crystal; symmetry; system; functional; remark; result; experiment
palladium; -; -; DFT (PBEsol); -; "unit cell dimension a 3.873 Å; density ρ 12.16 g/cm³; average distance from each atom to its closest neighbor 2.739 Å; shortest Pd–neighbor distance in the first coordination shell 2.739 Å; longest Pd bond length in the first coordination shell 2.739 Å"; a = 3.893 Å (diffraction), density = 12.02 g/cm³ (at STP)
Ca3Zr3Sn2C2; P-4m2, tetragonal; (100) in-plane biaxial strain of -1%; DFT (PBE); -; mean atomic volume 21.2 A^3/atom; -
Sr6CN2Se; P4/mmm; -; r2SCAN meta-GGA; -; directional harmonic mean hole mass ⟨1/m_h*⟩⁻¹ 0.234 m0; -
W4GeSi7; Pm; -; DFT (PBE); -; calculated band gap E_g 0.00 eV; -
TaVS5; I4mm, tetragonal; -; r2SCAN meta-GGA; -; ΔH_f -0.51 eV per atom; -
Ba3AlAs3; Cmce, orthorhombic; (001) in-plane biaxial strain of +4.5%; DFT (PBE); -; electron band mass 0.62 m0; -
Cu3TaSe4; P-43m; -; DFT (PBE); -; bulk modulus K 33 GPa; -
IrTi; Pm-3m, cubic; -; DFT (PBE); without LO-TO splitting; highest phonon wavenumber at q = 0 (without LO–TO splitting) 178 cm^-1; -
TaNbC2; P-6m2, hexagonal; -; PET-MAD-S 1.6 (machine-learned potential); -; lowest ω_opt(Γ) (< 0 if imaginary) 188.4 cm^-1; -
Ruddlesden-Popper Ba3Zr2S7; I4/mmm, tetragonal; (001) in-plane biaxial strain of -1.6%; DFT (PBE); -; electron band mass 0.24 m0; -
cubic gallium mononitride; -; +0.75% uniaxial strain parallel to [111]; HSE06@PBE; -; calculated band gap E_g 2.68 eV; unstrained GaN (zincblende, F-43m): band gap = 3.3 eV (0 K)
SrPbTiSnO6; Pmmm; -; PW91; -; electron band mass 0.39 m0; -
cubic tricopper nitride; -; -1.2% uniaxial strain parallel to [001]; AM05; without LO-TO splitting; highest phonon wavenumber at q = 0 (without LO–TO splitting) 720 cm^-1; Cu3N (cubic anti-ReO3, Pm-3m): highest zone-centre phonon = 629.1 cm⁻¹ (film, FTIR reflectivity and transmissivity)
SrBaTi2O6; P4/mmm; -; rev-vdW-DF2; -; calculated band gap E_g 1.78 eV; Ba0.5Sr0.5TiO3 (alloy, Pm-3m): optical gap = 3.05 eV (film, spin-coated at 5500 rpm on Si(100), annealed 850 C, reflectance Tauc plot)
Ge; Ia-3; at 8 GPa; GFN1-xTB (tight binding); -; mean atomic volume 20.5 A^3/atom; Ge (Fd-3m) at ambient pressure: volume = 22.64 Å³/atom (298 K, diffraction)
hafnium zirconate; Pc, monoclinic; +0.8% uniaxial strain parallel to [010]; DFT (PBEsol); -; mean atomic volume 11.1 A^3/atom; -
Co3Ni2Si10; C2/m; +2.4% biaxial strain in the (001) plane; r2SCAN meta-GGA; -; "density of states within about 0.4 eV of the Fermi energy 0.207 states/eV per atom; E_strain 12.70 meV per atom; mean biaxial stress (tension positive) 6.607 GPa"; -
InBAsP; Pmm2, orthorhombic; -; WC; -; calculated band gap E_g 0.00 eV; -
Ta4Nb3C7; R3m, rhombohedral; (0001) in-plane biaxial strain of +1%; DFT (PBEsol); -; mean atomic volume 11.1 A^3/atom; -
TiHfCN; R3m, rhombohedral; +3% uniaxial strain parallel to [0001]; DFT (PBEsol); -; "unit cell dimension a 3.106 Å; cell length c 15.71 Å; density ρ 9.583 g/cm³; average distance from each atom to its closest neighbor 2.198 Å; shortest Hf–neighbor distance in the first coordination shell 2.255 Å; longest Hf bond length in the first coordination shell 2.256 Å"; -
manganous chloride; C2/m, monoclinic; (001) in-plane biaxial strain of -3%; r2SCAN meta-GGA; -; highest spin magnetic moment among all atomic sites 4.437 Bohr magnetons; -
Lu12FeNi2Al2; I4/mmm, tetragonal; -; DFT (PBE); -; mean atomic volume 24.0 A^3/atom; -
h-boron nitride; P6_3/mmc, hexagonal; initial symmetry P63/mmc; HSE06@PBE; -; calculated band gap E_g 4.84 eV; band gap = 5.95 eV (hexagonal)
rock-salt silver monochloride; -; initial symmetry P21/m; GFN1-xTB (tight binding); -; E − E_rocksalt 0.02 meV per atom; -